{"formula": "CdNi2", "sg": "Pnma, #62", "xc": "r²SCAN+rVV10", "V/N [Å³/atom]": 13.0}
{"formula": "ThPb", "sg": "P4/mmm, #123", "xc": "r²SCAN+SOC", "V/N [Å³/atom]": 30.0, "experiment": "ThPb (I41/amd): volume 29.15 Å³/atom (diffraction)"}
{"formula": "VPd5", "sg": "Cmmm, #65", "case": "-0.8% equibiaxial strain in (100)", "xc": "PET-OMat-S (machine-learned potential)", "V/N [Å³/atom]": 14.8}
{"formula": "BaOsF6", "sg": "R-3m, #166", "xc": "DFT-PBEsol", "V/N [Å³/atom]": 14.6}
{"formula": "Pb3SnS4", "sg": "C2/c, #15", "case": "-0.5% axial strain in the [001] direction", "xc": "DFT-HSE06", "V/N [Å³/atom]": 26.0}
{"formula": "C20F18", "sg": "C2, #5", "xc": "r²SCAN+D3(BJ)", "V/N [Å³/atom]": 11.2}
{"formula": "BiOF", "sg": "R-3m", "xc": "PET-OMat-S (machine-learned potential)", "V/N [Å³/atom]": 15.9, "experiment": "BiOF (P4/nmm): volume 14.66 Å³/atom (diffraction)"}
{"formula": "ZrTi2MoN4", "sg": "R3m, #160", "case": "-0.5% equibiaxial strain in (0001)", "xc": "PET-MAD-S 1.6 (machine-learned potential)", "V/N [Å³/atom]": 10.2}
{"formula": "MnGe2SSe2", "sg": "Imm2, #44", "xc": "SOGGA11", "V/N [Å³/atom]": 19.8}
{"formula": "Pd", "case": "+0.75% equibiaxial strain in (111)", "xc": "MEAM (force field)", "V/N [Å³/atom]": 14.8, "experiment": "unstrained Pd (Fm-3m): volume 14.71 Å³/atom (diffraction)"}
{"formula": "FeSbTe", "sg": "P21/c", "case": "+2.25% uniaxial strain along [100]", "xc": "DFT-PBEsol", "V/N [Å³/atom]": 20.0}
{"formula": "Ru2PdNiSiGe3", "sg": "P1, #1", "case": "P1 ordered phase, 50% dissimilar pairs", "xc": "PET-OMat-S (machine-learned potential)", "V/N [Å³/atom]": 14.7}
{"formula": "CdSe", "sg": "P3121, #152", "xc": "Stillinger-Weber (force field)", "remark": "doubtful", "V/N [Å³/atom]": 26.7, "experiment": "CdSe (P63mc): volume 28.05 Å³/atom (diffraction)"}
{"formula": "YZn2O6", "sg": "P-31m, #162", "xc": "PET-OMat-S (machine-learned potential)", "remark": "doubtful: it relaxed to a cell whose proportions differ from the given one's by over 8%", "V/N [Å³/atom]": 12.7}
{"formula": "BAl3PSb3", "sg": "R3m", "xc": "DFT (LDA)", "V/N [Å³/atom]": 24.3}
{"formula": "MoAl2SbO8", "sg": "Cmmm, #65", "xc": "DFT-PBEsol", "remark": "not the ground state", "V/N [Å³/atom]": 10.2}